compound, symmetry, system, theory, remark, result, measured
C18H4F4N4Se4, #2, -, r2SCAN+D4, without LO-TO splitting, maximum zone-center phonon frequency (no LO-TO splitting) 3218 cm⁻¹, -
Cd3Zn3Se5Te, P3m1, -, Stillinger-Weber (force field), -, modulus of rigidity (Hill average) 29.13 GPa; VRH Young's modulus 75.28 GPa; stiffness matrix element C11 109.3 GPa; stiffness matrix element C12 43.99 GPa; stiffness matrix element C13 35.45 GPa; stiffness matrix element C33 96.62 GPa, -
Al5Co2Ni2Pt, #99, P4mm order with 27% unlike pairs, PBEsol, -, D(E) averaged from about 0.4 eV below to about 0.4 eV above EF 0.494 states/eV per atom; ΔE relative to the P4mm ordered structure (9% unlike pairs) 1.999 meV atom⁻¹, -
Ba2NbSnO6, P4/mmm, -, PBEsol, -, volume 14.6 Å3/atom, -
Mo5V, #65, -, r2SCAN+rVV10, -, volume 15.1 Å3/atom, -
C16H8Br8GaS4Se8, #15, -0.5% uniaxial strain along [001], r2SCAN+D3(BJ), -, a-axis length 38.41 Å; lattice constant b 7.155 Å; c lattice constant 12.97 Å; ρ_calc 3.292 g/cm³; mean NN distance 1.565 Å; shortest C nearest-neighbour distance 1.089 Å, "C16H8Br8GaS4Se8 (C2/c): a = 38.506, b = 7.214, c = 13.084 Å (293 K, X-ray diffraction, on the paper's own axes)"
CeGa, Cmcm, -, LDA+SOC, -, D(E) averaged from about 0.2 eV below to about 0.2 eV above EF 4.173 states/eV per atom; largest single-site spin moment (m_max) 0.553 μB; largest single-atom μ_orb (magnitude) 0.405 μB, -
Au3Lu2Y, #123, -, LAK, -, volume 22.9 Å3/atom, -
K3AlF6 (potassium hexafluoroaluminate), #139, -, PET-MAD-S 1.6 (machine-learned potential), -, E_form -3.37 eV per atom, "K3AlF6 (I41/a): formation enthalpy = -3330 kJ/mol (298 K, thermochemical tables)"
V8Pt, I4/mmm, -, HSE06, -, volume 13.2 Å3/atom, -
Al3Li7, #12, -, LDA, -, calculated energy gap 0.00 eV, -
W2Mo, Cmcm, +1.6% biaxial strain in the (001) plane, r2SCAN+SOC, -, D(E) averaged from about 0.2 eV below to about 0.2 eV above EF 0.427 states/eV per atom, -